Simulation summary

1. YAs$_5$O$_{14}$ (#62): HSE calculated direct gap E$_g$^dir 4.92 eV
2. Ni$_2$GaAl$_2$ (#164): r2SCAN, with independent particles optical constant k of the film at 193 nm 2.30, thin-film refractive index (n) at λ = 193 nm 1.44
3. Ga$_4$GeO$_7$ (#31): r²SCAN net spin moment 0.0 Bohr magnetons per atom
4. Pt$_5$Ge (#12): G0W0 from r2SCAN hot-electron lifetime at 2 eV (G0W0) 7.3 fs, inelastic mean free path (IMFP) of 2 eV electrons from G₀W₀ 4.9 nm, inelastic mean free path (IMFP) of 5 eV electrons from G₀W₀ 1.6 nm, quasihole lifetime at 2 eV from one-shot GW 3.3 fs, hole IMFP at 2 eV (G0W0) 0.6 nm
5. TbFe6Ge6 (Immm): r²SCAN formation energy from the elements -0.2 eV/atom
6. Nb$_2$SbO$_6$F (#74): HSE N$_v$*K* (electrons, HSE06) 0.9, HSE06 electron effective mass along the lightest direction 0.50 m_0, HSE06 electron effective mass along the heaviest direction 0.83 m_0, min[E$_{CB2}$(k) − E$_{CB1}$(k)] for k near the CBM (HSE06) 0.45 eV, assured electron Fermi-surface complexity factor N$_v$*K* at the HSE06 level 0.9, assured m*$_{DOS}$,e (HSE06) 0.63 m_0
7. AuCrS2 (R-3m): r²SCAN maximum magnetic moment on an individual atom 2.74 μB, saturation magnetization 0.00 T, energetic preference for ferromagnetism over the lowest-lying alternative ordering -5 meV per magnetic atom
8. wurtzite CdSe: strained cells' levels (r2SCAN, without spin-orbit coupling) valence-band deformation potential 1.8 eV
9. tetragonal Y$_2$Ge$_2$O$_7$: HSEsol calculated direct gap E$_g$^dir 5.91 eV, crystallographic density D$_x$ 5.14 g/cm³, formation energy ΔE$_{cp}$ relative to the most competing phases 24 meV atom⁻¹
10. BaSr$_3$Sn$_4$O$_{12}$ (#6): r²SCAN net spin moment 0.0 Bohr magnetons per atom
11. Zn4Te3S (Pmn21): HSEsol calculated direct gap E$_g$^dir 2.30 eV, calculated band gap including spin-orbit coupling 2.08 eV, crystallographic density D$_x$ 5.50 g/cm³, formation energy ΔE$_{cp}$ relative to the most competing phases 27 meV atom⁻¹
12. HfGe2O6 (P42/mnm): HSE net spin moment 0.0 Bohr magnetons per atom
13. SrCaZn$_3$ (#63): r2SCAN+rVV10 crystallographic density D$_x$ 4.26 g/cm³, formation energy ΔE$_{cp}$ relative to the most competing phases 36 meV atom⁻¹, cohesive energy E$_c$ 2.06 eV/atom, density of states at the Fermi level 0.70 per eV per atom
14. MgSnO$_3$ (#61): HSE06 with spin-orbit coupling calculated VBM–CBM gap 3.2 eV [measured: MgSnO3 (phase not stated): optical gap = 3.38 eV (film, direct allowed, spray-deposited from 1:1 Mg:Sn solution, annealed at 500 C, Tauc plot)]
15. SrCaYBiO6 (P-1), gap: own, wavelength: 589, thickness: 500: r²SCAN calculated absorption onset relative to the band gap 0.40 eV, calculated Kane energy E$_P$ of the lowest direct interband transition 0.07 eV, n(589 nm) 2.17, optical birefringence at 589 nm 0.025
16. Mn4Ta2O9 (P-3c1): HSE calculated direct gap E$_g$^dir 4.05 eV [measured: band gap = 3.5 eV (powder, UV-vis diffuse reflectance)]
17. Heusler Ni$_2$HfAl (#225): r²SCAN modulus of rigidity (G) 50 GPa, Young's modulus of elasticity 136 GPa
18. CdZn$_3$S$_4$ (#121): r²SCAN modulus of rigidity (G) 29 GPa, Young's modulus of elasticity 78 GPa
19. RbSn$_3$As$_3$ (#62): Boltzmann equation in r2SCAN+rVV10 proportion of κ$_L$ due to wave-like phonon tunnelling at 300 K (Boltzmann equation, r2SCAN) 5.51 %, lattice thermal conductivity anisotropy κ$_{max}$/κ$_{min}$ at 300 K (dispersion-corrected r2SCAN) 7.81, lowest directional κ$_L$ at 300 K (r2SCAN+vdW) 0.45 W/mK, average frequency-normalised phonon broadening at 300 K from r2SCAN including dispersion interactions 1.1 %, r2SCAN BTE lattice thermal conductivity at 300 K, averaged over x, y and z 1.61 W/mK
20. Fe$_3$Pd$_4$Cu (#123): r²SCAN crystallographic density D$_x$ 10.03 g/cm³, formation energy ΔE$_{cp}$ relative to the most competing phases 23 meV atom⁻¹, cohesive energy E$_c$ 4.41 eV/atom, density of states at the Fermi level 0.59 per eV per atom
21. YZnAsO (#129): r²SCAN κ$_{lat}$ along the a axis at 300 K from the phonon Boltzmann equation in r2SCAN 6.56 W/mK, b-axis lattice thermal conductivity at 300 K from the Boltzmann transport equation with r2SCAN 6.56 W/mK, lattice thermal conductivity along the c axis at 300 K (BTE, r2SCAN) 3.04 W/mK, Λ at κ$_{cum}$/κ$_L$ = 0.5 (r2SCAN phonon BTE, 300 K) 15.5 nm, isotopically pure average lattice thermal conductivity at 300 K (r2SCAN, BTE) 5.42 W/mK, four-phonon scattering fraction for heat-carrying modes at 300 K from the Boltzmann transport equation with r2SCAN 7.5 %
22. ilmenite-type CoTiO$_3$: r²SCAN crystallographic density D$_x$ 5.04 g/cm³, formation energy ΔE$_{cp}$ relative to the most competing phases 8 meV atom⁻¹, cohesive energy E$_c$ 6.05 eV/atom [measured: density = 4.986 g/cm³ (ilmenite type, 298 K, X-ray diffraction)]
23. AlOF (Pnma): r2SCAN+rVV10 average volume per atom 10 Å³/atom
24. Na2PdO2 (Immm): strained cells' stresses (r2SCAN) longitudinal elastic modulus (AMSET input) 113 GPa
25. Sc$_3$GaO$_6$ (#206), (111) surface plane: r²SCAN surface energy per unit area 1.0 J/m2
26. Zr$_7$O$_{11}$N$_2$ (#1): r²SCAN average volume per atom 12 Å³/atom
27. ZrTiIr (#74): the Boltzmann equation for a metal (on r2SCAN's electron-phonon coupling, with PBEsol's spin-orbit correction) electronic mean free path ℓ at T = 300 K from r²SCAN, with any spin–orbit coupling correction included 3.6 nm, phonon-limited electrical resistivity at 300 K 42.82 micro-ohm cm, ρ(300 K) for 8 nm × 8 nm wire (r2SCAN, SOC-corrected where applicable) 56.4 micro-ohm cm, τ$_{Drude}$ (300 K, r2SCAN, SOC-corrected where applicable) 10.5 fs, ratio of worst-direction to best-direction resistivity in r2SCAN, after any SOC correction 1.12, minimum over directions of the phonon-limited resistivity ρ at 300 K (r2SCAN, with SOC correction if any) 41.20 micro-ohm cm
28. NaAlTi$_3$O$_8$ (#8): HSE calculated VBM–CBM gap 4.3 eV
29. MgSb$_2$O$_4$ (#135): r²SCAN (remark: no self-trapped carrier was found) stabilization energy due to electron self-trapping 0.00 eV
30. BeCdSn2P4 (I-4): r²SCAN formation energy from the elements -0.2 eV/atom
31. Ba$_3$(AsO$_4$)$_2$ (#166), (0001) surface plane: r2SCAN+rVV10 surface energy per unit area 0.7 J/m2
32. Mg3ZnO4 (Pm-3m): r2SCAN+rVV10 maximum acousto-optic figure of merit M$_2$ for longitudinal waves 0.71 10⁻¹⁵ s³/kg, maximum n⁷p²/(ρv) for Brillouin scattering 6.7 10⁻⁹ m² s/kg, dn_avg/dP -1.96 10⁻³ per GPa, largest stress-optical coefficient 2.50 per TPa